DFT results

[PBEsol] Hf5Ga2C3 (R-3m), -0.8% biaxial strain in the (10-10) plane: calculated energy band gap = 0.00 eV
[HSE06] ordered Ba0.25Ca0.75O (Cmmm): calculated energy band gap = 4.33 eV
[HSE06] NbW2MoS8 (P3m1), -1.2% uniaxial strain along [1-100]: calculated energy band gap = 0.00 eV
[HSE06+D3(BJ)] C24H12B2N4S4 (P-1), at 1 GPa: calculated energy band gap = 1.24 eV
[HSE06] Cr2MoVN4 (P3m1), P3m1 order with 4% unlike pairs: calculated energy band gap = 0.00 eV
[RS-DDH] MoCl6 (P-31m), at 1 GPa: calculated energy band gap = 1.99 eV
[GW (G0W0 from PBE)] TiSnS4 (I-4): calculated energy band gap = 2.20 eV
[HSE06] ordered Zr0.25Hf0.75N (Cmmm), on the lattice of ZrTi3N4: calculated energy band gap = 0.00 eV
[HSE06] Co5CuAl6 (Cmmm): calculated energy band gap = 0.00 eV
[GW (G0W0 from r²SCAN)] Ag2ZnSc2S5 (Cm): calculated energy band gap = 2.84 eV
[r²SCAN+rVV10+SOC] TiAu4 (I4/m): calculated energy band gap = 0.00 eV
[LDA] Ti2Te (P63/mmc): calculated energy band gap = 0.00 eV
[PBEsol] SrZrSb (I4/mmm): calculated energy band gap = 0.00 eV
[TM] RuRh2In3 (I4/mmm), +1.5% biaxial strain in the (001) plane: calculated energy band gap = 0.00 eV
[RS-DDH] AgYF4 (P4/mmm): calculated energy band gap = 6.56 eV
[HSE06] Ba2AgCu4Sb3 (P-4m2): calculated energy band gap = 0.00 eV
[LAK] ScY2GaN4 (Cmmm), on the lattice of ScIn2GaN4: calculated energy band gap = 0.97 eV
[HSE06] Al7N3Sb2As2 (P1): calculated energy band gap = 1.21 eV
[HSE06] AlGa3Sn4O14 (P1), on the lattice of AlGa3Ge4O14 (remark: doubtful: a control may not isolate what it is meant to, or may not be quite as described): calculated energy band gap = 2.98 eV
[LDA] InSeBr (indium selenide bromide) (P63mc): calculated energy band gap = 1.44 eV
[TASK] Ga5AlN2Sb4 (P3m1), on the lattice of Ga5AlN2As4: calculated energy band gap = 0.00 eV
[HSE06] Ge5S2Se2Te (C2/m): calculated energy band gap = 0.41 eV
[OFR2] Ta2Se (C2/m): calculated energy band gap = 0.00 eV; vs measured: Ta2Se (P4/nmm): band gap = 0 eV (a metal, no gap)
[DD-RSH-CAM] C6Cl4Se6Ru2 (C2/m), at 2 GPa: calculated energy band gap = 2.76 eV
[HSE06] Ga3Al5N7Sb (P3m1): calculated energy band gap = 0.00 eV
[PBEsol] NbRh2Zn (I4/mmm), +1.8% shear strain between [001] and [110]: calculated energy band gap = 0.00 eV
[HSE06+D3(BJ)] In2Ga4Te3S3 (Cm), +2.25% shear strain between [010] and [001]: calculated energy band gap = 1.87 eV
[PBEsol] Rb2NiCl5 (I4mm): calculated energy band gap = 0.40 eV
[HSE06] MgZrRhIn (F-43m): calculated energy band gap = 0.75 eV
[AM05] B4NPAs2 (P-4m2): calculated energy band gap = 0.25 eV
[HSE12] Al3NbW2Ag2 (Pmm2), at 3 GPa: calculated energy band gap = 0.00 eV
[rVV10] TaMo3S7Se (P3m1): calculated energy band gap = 0.00 eV